{"formula": "Sr3V2Se7", "sg": "I4/mmm", "xc": "PBEsol", "net spin moment [μB/atom]": 0.2}
{"formula": "tetragonal ZrWCoSi2", "sg": "I-4m2", "case": "(001) biaxial strain, ε = +1.5%", "xc": "PBEsol", "net spin moment [μB/atom]": 0.2}
{"formula": "tetragonal Cr2Co5Ni", "sg": "I4/mmm", "xc": "r2SCAN", "net spin moment [μB/atom]": 1.7}
{"formula": "monoclinic Fe3Pt", "sg": "P2/m", "case": "lattice parameters set to Fe3Ni values", "observed": "unstrained Fe3Pt (Cu3Au (L1_2) type, ordered, Pm-3m): saturation moment per atom = 2.2 μB (extrapolated to 0 K, magnetization)", "xc": "rev-vdW-DF2", "net spin moment [μB/atom]": 1.9}
{"formula": "cubic PuNi3", "sg": "Pm-3m", "xc": "LDA (VWN)", "remark": "doubtful", "net spin moment [μB/atom]": 1.1}
{"formula": "orthorhombic Mn2HfTeO8", "sg": "Cmmm", "xc": "PBEsol", "net spin moment [μB/atom]": 0.5}
{"formula": "rhombohedral NiCr2SnO6", "sg": "R3", "case": "(11-20) biaxial strain, ε = +1.5%", "xc": "r2SCAN", "net spin moment [μB/atom]": 0.4}
{"formula": "CoPt12Pd3", "sg": "P4/mmm", "xc": "SOGGA", "net spin moment [μB/atom]": 0.2}
{"formula": "Co3Si2", "sg": "R-3m", "case": "on the lattice of Co3Ge2", "xc": "PBEsol", "net spin moment [μB/atom]": 0.2}
{"formula": "Mn3B7O13Br", "sg": "F-43c", "case": "spins parallel", "xc": "HSE06", "net spin moment [μB/atom]": 0.6}
{"formula": "FeB-type manganese monoboride", "case": "+1.5% axial strain in the [010] direction", "observed": "unstrained MnB (Pnma): saturation moment per atom = 0.93 μB (VSM)", "xc": "r2SCAN", "net spin moment [μB/atom]": 1.0}
{"formula": "wolframite-type nickel molybdate", "sg": "P2/c", "case": "(001) biaxial strain, ε = -3%", "xc": "PBEsol", "net spin moment [μB/atom]": 0.3}
{"formula": "tetragonal Mn2FeNi2CoAl2", "sg": "P-4m2", "case": "lattice parameters set to Mn2FeIr2CoAl2 values", "xc": "AM05", "net spin moment [μB/atom]": 1.1}
{"formula": "monoclinic FeIr4Ni2Pd", "sg": "Pm", "xc": "r2SCAN", "net spin moment [μB/atom]": 0.8}
{"formula": "Mg2MnCl6", "sg": "C2/m", "case": "spins alternating (010) planes", "xc": "B3PW91", "net spin moment [μB/atom]": 0.0}
{"formula": "MgCoIrSn", "sg": "F-43m", "case": "+3% biaxial strain in the (110) plane", "xc": "revTPSS", "net spin moment [μB/atom]": 0.1}
{"formula": "trigonal CsRbMgCrH6", "sg": "P3m1", "case": "AFM stacking of FM (0001) layers", "xc": "r2SCAN", "net spin moment [μB/atom]": 0.0}
{"formula": "trigonal NbV2Se4Te2", "sg": "P3m1", "xc": "r2SCAN+D3(BJ)", "net spin moment [μB/atom]": 0.1}
{"formula": "tetragonal ZrVCu2Pb4", "sg": "P4mm", "xc": "WC", "net spin moment [μB/atom]": 0.3}
{"formula": "monoclinic CdTiVO4", "sg": "Cm", "xc": "r2SCAN", "net spin moment [μB/atom]": 0.4}
{"formula": "LaMn2In2B", "sg": "P4/mmm", "xc": "BEEF-vdW", "net spin moment [μB/atom]": 0.7}
{"formula": "Hf4Fe4Cu2Rh2AlIn3", "sg": "Fmm2", "case": "+0.5% biaxial strain in the (001) plane", "xc": "r2SCAN", "net spin moment [μB/atom]": 0.2}
{"formula": "tetragonal Cr4PtPd2Ni3", "sg": "P4mm", "xc": "BLYP", "remark": "not the ground state; doubtful", "net spin moment [μB/atom]": 0.2}
{"formula": "hexagonal CsEuTe2", "sg": "P63/mmc", "case": "-1.2% axial strain in the [0001] direction", "xc": "PBEsol", "net spin moment [μB/atom]": 1.5}